Computed values

Zr2Al (101) surface (No. 140), d_slab = 8.5 Å
functional: r2SCAN meta-GGA
surface energy σ: 1.77 J m⁻²

SnCdTe2 (11-20) surface (No. 166), d_slab = 8.6 Å
functional: DFT (PBE)
E_vac − EF: 4.29 eV

hcp Os, substitutional Ru atom (RuOs), 1 in every 36 substituted
functional: r2SCAN meta-GGA
substitutional energy: -0.03 eV

Hf3ZrSe6Te2 (No. 6), neutral missing Se atom (VSe) (site 5 of 6), supercell size: 24 atoms
functional: HSE06 hybrid DFT
remark: doubtful: the moment doesn't fit the electron count, so bands are partly filled on this k-mesh
calculated energy gap between occupied and unoccupied states: 0.000 eV
total spin moment ms of the cell: 0.992 μ_B
largest single-site spin moment (m_max): 0.176 μ_B

Ga2BSbAs2 (11-20) surface (No. 156), d_slab = 5.8 Å
functional: PET-OMAD-S+D3(BJ) (machine-learned potential)
surface energy σ: 1.02 J m⁻²

Hf3S4Se2 (No. 8)
functional: PBE+D3(BJ)
a: 13.33 Å
unit cell dimension b: 3.644 Å
cell length c: 8.621 Å
ρ_calc: 6.742 g/cm^3
mean NN distance: 2.562 Å
conventional unit cell angle β: 104.8 °

ZrCuSi2 (No. 129), neutral native Zr interstitial (Zr_i), supercell size: 32 atoms
functional: DFT (PBE)
N(E) within ~0.4 eV of EF: 0.276 states/eV per atom

MgIn2Sb (010) surface (No. 8), d_slab = 4.1 Å
functional: PBE+D3(BJ)
calculated band-gap energy: 0.00 eV

HfZrNi2Sn2 (No. 160)
functional: DFT (PBE)
formation energy per atom: -0.66 eV atom⁻¹

SiO2 (No. 33)
functional: HSE03
calculated smallest valence-to-conduction band gap at the same k-point: 7.150 eV
experiment: SiO2 (P42/mnm): optical gap 8.75 eV (single crystal, 290 K, optical absorption threshold)

YCuAs2 (100) surface (No. 129), d_slab = 5.8 Å
functional: PET-OMat-S (machine-learned potential)
surface energy σ: 1.11 J m⁻²

CaF2 (Pnma), neutral O interstitial, 24-atom cell, Ca-rich
functional: r2SCAN meta-GGA
E_form: 3.21 eV